First-principles data

Formula, Symmetry, System, expt., Theory, V/N [Å3/atom]
NiCoSn₈, No. 21, -, -, r2SCAN meta-GGA, 22.7
Zr2GeSbTe2, P-4m2, -, -, rev-vdW-DF2, 23.3
C₈H₂₄Cl₂CuN₄O₈, No. 2, -, "volume 9.29 Å³/atom (297 K, diffraction)", r2SCAN+D3(BJ), 8.5
ZrMoSn2S8, C2/m, +2.4% uniaxial strain along [100], -, r2SCAN meta-GGA, 23.6